Simulation summary

Crystal, Symmetry, Case, Functional, Remark, Result, measured
Al3FePt4, No. 156, -, PBEsol, -, net magnetic moment 0.31 μB/atom, -
TiSi2O6, No. 21, at 12 GPa, PBE, -, longest distance from O to its first shell of neighbours 1.778 Å; change in volume -10.13 %, -
V3Nb3As2, No. 155, -, PBE, -, bulk modulus 181 GPa, -
hexagonal trisodium antimonide, -, -1.5% biaxial strain in the (0001) plane, PBE+D3(BJ), without LO-TO splitting, highest zone-center phonon frequency 217 cm-1, -
TaAgCs2S4, No. 70, +3% uniaxial strain along [100], PET-OMAD-S (machine-learned potential), -, volume 32.0 Å³/atom, unstrained TaAgCs2S4 (Fddd): volume = 32.40 Å³/atom (diffraction)
ZrGeO4, P21/c, -, PBE, -, density 5.556 g/cm³; mean distance to the nearest neighbour 1.947 Å; lattice constant a 5.583 Å; lattice constant b 4.708 Å; lattice constant c 5.564 Å; β of the conventional cell 111.3 °, -
NbCrSe4, -, "2D slab, +1.2% biaxial strain in its plane", PW91, -, calculated band gap 0.00 eV, -
InAlAg2Te4, No. 82, -1.6% biaxial strain in the (001) plane, PBE, -, calculated band gap 0.58 eV, -